Calculated properties

According to PBE, RuFe2Pd [P4/mmm] (remark: not the ground state) has a magnetic moment per atom of 1.8 μB per atom.

At the MACE-MPA-0 (machine-learned potential) level, Hg2SeTe [P3m1] (at 8 GPa) shows a volume of 29 A^3/atom.

At the SevenNet-l3i5 (machine-learned potential) level, GePt4Si3 [Pm] shows a volume of 16 A^3/atom.

At the PBEsol level, Al3N5Y2 [R-3m] shows a ρ of 5.103 g/cc, a mean NN distance of 2.165 angstrom, a cell parameter a of 3.130 angstrom, a lattice constant c of 37.84 angstrom and an Al-site bond length averaged over the 6 nearest neighbours of 2.130 angstrom.

At the vdW-DF-C09 level, FHfN [F-43m] shows a computed electronic band gap of 3.8 eV.

According to PBE, YScO3 [R-3c] has a volume of 13 A^3/atom.

According to PBEsol, La2FeAlO6 [R-3] (-4.5% uniaxial strain along [0001]) has a density of electronic states g(E) within roughly 0.2 eV on either side of the Fermi level of 0.496 states/eV per atom, a degree of spin polarisation around EF of -100 %, a maximum local spin moment of 0.878 Bohr magnetons, an energy difference ΔE with respect to the unstrained lattice of 20.96 meV atom⁻¹ and a uniaxial stress (+ tensile, − compressive) of -13.70 GPa.

At the PBE level, Ge2N4Si [Imma] shows an electron effective mass of 0.41 m₀.

At the PBE level, Sn2GeSi [C2/m] (+4.5% biaxial strain in the (100) plane) shows a volume of 31 A^3/atom.

At the non-SCC DFTB (tight binding) level, beta-quartz silicon(IV) oxide (+1% uniaxial strain along [0001]) shows a volume of 13 A^3/atom. In the lab, unstrained SiO2 (P6222) shows a volume of 13.23 Å³/atom (diffraction).

According to PBEsol, GeSeSnTe [Pmm2] (+1.5% biaxial strain in the (001) plane, other dimensions held) has an energy difference ΔE with respect to the unstrained lattice of 4.186 meV atom⁻¹ and an avg. in-plane stress (+ = tension) of 1.694 GPa.

According to GFN1-xTB (tight binding), C3Ge2Si4Sn [P3m1] has a lowest optical phonon frequency at Γ (imaginary shown as negative) of 31.20 cm-1.

According to SCAN, MoReSe4 [P-6m2] (remark: doubtful: it includes the strain energy of another functional's geometry) has a formation enthalpy of -0.3 eV per atom.

At the PBEsol level, Cd3SeTe3Zn [R3m] (at 1 GPa) shows a volume of 30 A^3/atom.

According to PET-MAD-S 1.6 (machine-learned potential), Ag2AlGaTe4 [I-4] has a second-order elastic constant C44 of 22.84 GPa.

At the PBEsol+D3 level, Hg2SSe [P-4m2] (+0.5% biaxial strain in the (001) plane) shows a volume of 26 A^3/atom.

At the PBE level, Ba2HfZrO6 [Fm-3m] shows a volume of 15 A^3/atom.

According to SevenNet-l3i5+D3(BJ) (machine-learned potential), MoSe3TeW [P3m1] (-3% uniaxial strain along [1-100]) has a volume of 21 A^3/atom.

At the LDA level, cubic CaVO3 [Pm-3m] (at 12 GPa) shows a computed electronic band gap of 0.0 eV.

According to revPBE+D3(BJ), B2 AuMg [Pm-3m] has a density of electronic states g(E) within roughly 0.2 eV on either side of the Fermi level of 0.276 states/eV per atom and an average Fermi velocity of 13.49 10⁵ m/s.

According to rVV10, AlB2Ga2N5 [Imm2] (-3.6% biaxial strain in the (001) plane, other dimensions held) has a mean NN distance of 1.669 angstrom, a shortest Ga nearest-neighbour distance of 1.892 angstrom and a first-shell Ga bond distance (max.) of 1.905 angstrom.

At the PBEsol level, MnSb2W [P-3m1] (at 6 GPa) shows a volume of 18 A^3/atom.

At the rev-vdW-DF2 level, B6N5Sb [P-6m2] shows a volume of 12 A^3/atom.

According to PET-OMat-S (machine-learned potential), ZrTi4N5 [C2/m] (-1% uniaxial strain along [010]) has an energy difference ΔE with respect to the unstrained lattice of 1.131 meV atom⁻¹ and a uniaxial stress (+ tensile, − compressive) of -3.612 GPa.